Calculated properties

We ran r²SCAN+rVV10 on Li2MgSiTe4 (I-42m) and found that its density is 4.00 g/cm³, its decomposition energy (negative if stable) is 27 meV/atom and its cohesive energy per atom is 3.19 eV/atom.
When Lu3Ni4Ir2B3 (C222) is calculated with DFT-r2SCAN, the net magnetic moment μ is 0.00 μ_B/atom.
We ran DFT-r2SCAN on InSnTeI (Pmn21) and found that its conduction-band density of states effective mass is 0.45 mₑ, its lightest principal electron mass is 0.09 mₑ, its heaviest principal electron mass is 1.11 mₑ, its vertical energy gap from the conduction band edge to the next band up is 1.92 eV, its hole density-of-states effective mass is 0.67 mₑ and its effective hole mass mh* along the direction of smallest mass is 0.32 mₑ.
We ran DFT-r2SCAN on ordered Mg0.75Zn0.25 (I4/mmm) and found that its net magnetic moment μ is 0.00 μ_B/atom.
When CdSb2S3Br2 (C2/m) is calculated with DFT-HSE06, the calculated minimum direct band gap is 2.20 eV.
When In2Sn2Te3 (R-3m) is calculated with r²SCAN+rVV10, the ΔEf is -0.28 eV/atom.
When RhSb3 (Im-3) is measured, the formation enthalpy is -135.2 kJ/mol (powder, high-temperature direct synthesis calorimetry). We ran DFT-r2SCAN on skutterudite RhSb3 and found that its ΔEf is -0.44 eV/atom.
We ran DFT-HSE06 on PmNbO4 (C2/c) (remark: 4f levels left out) and found that its calculated E_gap is 5.26 eV.
We ran G₀W₀@r²SCAN (with r²SCAN's spin-orbit coupling added) on In2TiF6 (P63mc) and found that its calculated minimum direct band gap (G0W0+SOC) is 5.25 eV and its calculated G0W0+SOC direct–fundamental gap difference is 0.06 eV.
In experiments on CuAlBr4 (P-42c), the optical gap is 4.39 eV (powder, diffuse reflectance onset). When CuAlBr4 (P-42c) is calculated with DFT-HSE06, the calculated E_gap is 3.89 eV.
When Tl3AsS3 (R3m) is calculated with r²SCAN+rVV10, the hole effective mass in the heaviest direction is 1.27 mₑ, the separation ΔE between the top valence band and the next lower band at the hole band edge is 0.00 eV, the minimum energy separation to the next conduction band for states near the CBM is 0.93 eV, the closest approach in energy of the top valence band to the next lower band around the VBM is 0.00 eV and the heavier-carrier mean m* is 0.71 mₑ.
When K2NaBP2 (C2/m) is calculated with r²SCAN+rVV10, the density is 1.81 g/cm³, the decomposition energy (negative if stable) is -7 meV/atom and the cohesive energy per atom is 3.26 eV/atom.
As measured, WO3 (P21/c) has a volume of 13.22 Å³/atom (diffraction). When WO3 (Cc) is calculated with DFT-HSE06, the mean atomic volume is 16.8 Å³/atom.
When TbRu2CP (Cmcm) is calculated with DFT-r2SCAN, the ΔEf is -0.79 eV/atom.
When Ba2MnS3 (Pnma) is calculated with r²SCAN+rVV10, the electron effective mass is 0.63 mₑ.
When Ca2CuZn (P63/mmc) is calculated with r²SCAN+rVV10, the calculated E_gap is 0.00 eV.